crystal	space group	system	functional	remark	mean atomic volume [Å³/atom]	measured
NaTaF6	P42/mcm, tetragonal	-	r²SCAN	-	14	-
La4Co2Cu	R-3m, rhombohedral	-	WC	-	24	-
Nb3Ru4In	R-3m	+0.75% biaxial strain in the (0001) plane	MACE-MPA-0 (machine-learned potential)	-	16	-
La4OsRhFe2Si8	Cm, monoclinic	(001)-plane biaxial strain: +1%	GGA-PBEsol	-	18	-
BaTa2Se2S4	Cm, monoclinic	P = 2 GPa	MACE-MPA-0 (machine-learned potential)	-	27	-
TaPt	Pm-3m	-	r²SCAN	-	17	-
Y3GaSe4S2	P1, triclinic	-	GGA-PBEsol	-	24	-
Cr2CN	Pmma, orthorhombic	-	OFR2	-	8	-
HfNbCGe	P-3m1, trigonal	(11-20)-plane biaxial strain: -2.4%	PET-OMat-S (machine-learned potential)	-	15	-
Mo6PtNi2	P-3m1	-	HSE06	-	14	-
AlGaNAs	Pmm2, orthorhombic	ordered Pmm2 structure with 67% unlike-atom pairs	GGA-PBEsol	-	16	-
TaTiNb5Pd	Immm	+2.4% uniaxial strain along [100]	GGA-PBEsol	-	17	-
NaAgCdSeS	P3m1	-	CHGNet 0.3.0 (machine-learned potential)	-	24	-
Pb4HgSeTe4	I4mm	-	HSE06	-	33	-
Zr3MoC4	I4/mmm	-	LDA	-	12	-
Pd7Ge2Si2	P3m1, trigonal	-	PET-MAD-S 1.6 (machine-learned potential)	-	16	-
chalcopyrite CuGaTe2	I-42d, tetragonal	uniaxially strained by +1.5% along [100]	HSE06	-	28	-
Ba2SrSn2O7	I4/mmm, tetragonal	P = 5 GPa	r²SCAN	-	15	-
NaHSe	P21/m	-	SevenNet-0+D3(BJ) (machine-learned potential)	-	18	-
Al2STe2	Imm2	-	GGA-PBEsol	-	28	-
Cu2InBSe4	Aem2, orthorhombic	-	GGA-PBEsol	doubtful: it relaxed to a cell whose proportions differ from the given one's by over 8%	20	-
Cu5Ge	R32, rhombohedral	uniaxially strained by +0.75% along [11-20]	r²SCAN	-	12	-
Nb2MoAl	Fm-3m, cubic	-	MS1	-	17	-
PtIn2GeO6	R3, rhombohedral	-	HSE06	-	12	-
TiNi2Al	P4/mmm	-	GGA-PBEsol	-	13	-
C7H8N2O2	P-1, triclinic	-	vdW-DF2	-	10	volume 10.10 Å³/atom (223 K, diffraction)
MnCo8Pt2Pd	Amm2, orthorhombic	-	r²SCAN	-	12	-
KClF6	R-3m	+0.8% biaxial strain in the (11-20) plane	r²SCAN	-	15	-
U2Cu4As5	I4/mmm, tetragonal	-	GGA-PBEsol	-	17	-
RbAgSiCl6	P312	-	WC	-	29	-
CsLaSeTe	R3m, rhombohedral	-	SevenNet-0 (machine-learned potential)	-	41	-
ZrAu7	Fm-3m, cubic	-	HSE06	-	18	-